* trigonal ReMo3S4Te4 (No. 156): DFT (LDA) calculated energy band gap 0.00 eV
* tetragonal IrAl2 (No. 123), (001) in-plane biaxial strain of +3%, no out-of-plane cell relaxation: DFT (PBE) calculated energy band gap 0.00 eV
* monoclinic ordered GaP0.5As0.5 (No. 6), Pm configuration, 44% heteroatomic pairs: GW (G₀W₀@PBE) calculated energy band gap 1.70 eV [experiment: GaP0.5As0.5 (alloy, F-43m): band gap 2.05 eV]
* A-type La2O3, (11-20) in-plane biaxial strain of -4.5%, no out-of-plane cell relaxation: DFT (PBE) calculated energy band gap 3.80 eV [experiment: unstrained La2O3 (P-3m1): band gap 5.4 eV (single crystal, optical absorption edge)]
* AgTaO3 (R-3c): HSE06@PBE calculated energy band gap 3.76 eV
* monoclinic Ta3VO10 (No. 6), (001)-plane biaxial strain: -1%: DFT (PBEsol) calculated energy band gap 1.40 eV
* trigonal ordered Ge0.25Si0.75O2 (No. 149), P312 configuration, 50% heteroatomic pairs: DFT (PBE) calculated energy band gap 4.74 eV
* orthorhombic Fe3Pt4Ni5 (No. 47), uniaxial strain ε = -1.2% along [001]: DFT (PBEsol) calculated energy band gap 0.00 eV
* rock-salt InSe (Fm-3m): r2SCAN+D3(BJ) calculated energy band gap 0.00 eV [experiment: InSe (phase not stated): band gap 1.3 eV (298 K, direct, bulk)]
* trigonal Sc2InN3 (No. 164), P = 1.5 GPa: revPBE calculated energy band gap 1.07 eV
* trigonal Ge2Si (No. 156): revPBE calculated energy band gap 0.47 eV
* matlockite-type PbFI: HSE06@PBE calculated energy band gap 2.66 eV
* HfPtS4 (P2/m), +1.6% biaxial strain in the (001) plane: DFT (PBEsol) calculated energy band gap 0.56 eV
* Cu2InGaO4 (P-3m1), -2.4% biaxial strain in the (0001) plane: hybrid DFT (HSE06) calculated energy band gap 1.73 eV
* monoclinic Ag2InGaO4 (No. 10): GW (G₀W₀@PBEsol) calculated energy band gap 1.49 eV
* rock salt AgCl (No. 225): GW (G₀W₀@PBE) calculated energy band gap 2.19 eV [experiment: band gap 3.2 eV (rock-salt, 300 K, indirect)]
* rhombohedral MoSTe (No. 160), uniaxial strain ε = +1% along [1-100]: DFT (r2SCAN) calculated energy band gap 0.57 eV
* trigonal WMoSeTe2S (No. 156): hybrid DFT (HSE06) calculated energy band gap 0.97 eV
* hexagonal Sr2Ag2AsSb (No. 187): DFT (r2SCAN) calculated energy band gap 0.00 eV
* gamma-TeO2, (100)-plane biaxial strain: +2%: PBE0@PBE calculated energy band gap 4.73 eV [experiment: unstrained TeO2 (α, P41212): optical gap 3.75 eV]
* Ni4Zn3Si3 (Pm): DFT (r2SCAN) calculated energy band gap 0.00 eV
* orthorhombic ZrW (No. 65): DFT (PBEsol) calculated energy band gap 0.00 eV
* cubic BaTiO3: AM05 calculated energy band gap 1.73 eV [experiment: band gap 3.41 eV (thermal gap from high-temperature equilibrium conductivity (above 600 C), conductivity minimum vs PO2)]
* cubic GeS (No. 216): DFT (LDA) calculated energy band gap 0.00 eV [experiment: GeS (orthorhombic, Pnma): band gap 1.8 eV]